{"compound": "Zn2CdMg2O5", "space_group": "R3m", "system": "R3m atomic arrangement with 30% mixed pairs", "method": "DFT-PBE", "volume [Å^3/atom]": 13.2}
{"compound": "B2 NiMn", "system": "(110) biaxial strain, ε = +2.4%", "experimental value": "unstrained NiMn (Pm-3m): volume = 13.23 Å³/atom (diffraction)", "method": "PET-OMat-S (machine-learned potential)", "remark": "not the ground state", "volume [Å^3/atom]": 12.7}